DFT results

hexagonal SrCuGe (strontium copper germanide) (P6̄m2, hexagonal) by DFT-r2SCAN => average volume per atom 23.3 Å³ per atom
trigonal PbSe₂ (lead selenide) (P3̄m1, trigonal) by optB86b-vdW => average volume per atom 26.3 Å³ per atom
tetragonal La₂Ni₄AlSi₃ (lanthanum nickel aluminum silicide) (P4̄m2, tetragonal) by DFT-r2SCAN => average volume per atom 16.4 Å³ per atom
orthorhombic SrLa₂O₄ (strontium lanthanum oxide) (Cmce, orthorhombic) by DFT-HSE06 => average volume per atom 18.9 Å³ per atom
orthorhombic Zn₂PbSiN₄ (Pmn2₁, orthorhombic) by DFT-HSE06 => average volume per atom 12.2 Å³ per atom
RbCO2N5 (Cc) by r2SCAN+rVV10 => average volume per atom 14.4 Å³ per atom [measured: volume = 14.79 Å³/atom (100 K, diffraction)]
cubic MgHf₃N₄ (magnesium hafnium nitride) (Pm3̄m, cubic) by DFT-PBEsol => average volume per atom 11.1 Å³ per atom
Ti8C3N4 (R-3m) by DFT-r2SCAN => average volume per atom 10.4 Å³ per atom
triclinic KSb₂Se₄ (P1̄, triclinic) by r2SCAN+rVV10 => average volume per atom 29.1 Å³ per atom
rhombohedral Li₂Mg₃Si₂ (lithium magnesium silicide) (R3m, rhombohedral) by DFT-HSE06 => average volume per atom 18.2 Å³ per atom
Ca4MnSe5 (I-4) by r2SCAN+rVV10 => average volume per atom 32.6 Å³ per atom
orthorhombic intermetallic Tb₂Os₂Al (Immm, orthorhombic) by DFT-r2SCAN => average volume per atom 20.6 Å³ per atom
orthorhombic intermetallic Y₃Au₄Zn₂ (Amm2, orthorhombic) by DFT-r2SCAN => average volume per atom 20.8 Å³ per atom
Hf3AlC (Cmcm) by DFT-r2SCAN => average volume per atom 17.3 Å³ per atom
tetragonal ScIn₃S₆ (scandium indium sulfide) (I4₁/amd, tetragonal) by DFT-r2SCAN => average volume per atom 23.7 Å³ per atom
tetragonal CuCd₂GaTe₄ (copper cadmium gallium telluride) (I4̄, tetragonal) by DFT-HSE06 => average volume per atom 31.2 Å³ per atom
orthorhombic CsBeF₃ (cesium beryllium fluoride) (Pnma, orthorhombic) by r2SCAN+rVV10 => average volume per atom 17.6 Å³ per atom [measured: volume = 18.54 Å³/atom (diffraction)]
ZrGeTe3 (Pnma) by r2SCAN+D4 => average volume per atom 32.3 Å³ per atom
tetragonal MgCu₂GeTe₄ (I4̄, tetragonal) by DFT-r2SCAN => average volume per atom 28.4 Å³ per atom
rhombohedral Na₄Cu₃FeO₈ (sodium copper iron oxide) (R3̄m, rhombohedral) by DFT-r2SCAN => average volume per atom 10.2 Å³ per atom
orthorhombic intermetallic CaRhIn₄ (Pmma, orthorhombic) by DFT-r2SCAN => average volume per atom 23.0 Å³ per atom
tetragonal intermetallic Hf₄In₅Al (P4/m, tetragonal) by DFT-r2SCAN => average volume per atom 21.0 Å³ per atom
orthorhombic Hf₂BN (Cmcm, orthorhombic) by DFT-r2SCAN => average volume per atom 12.3 Å³ per atom
orthorhombic HfCaO₃ (Pnma, orthorhombic) by DFT-r2SCAN => average volume per atom 12.7 Å³ per atom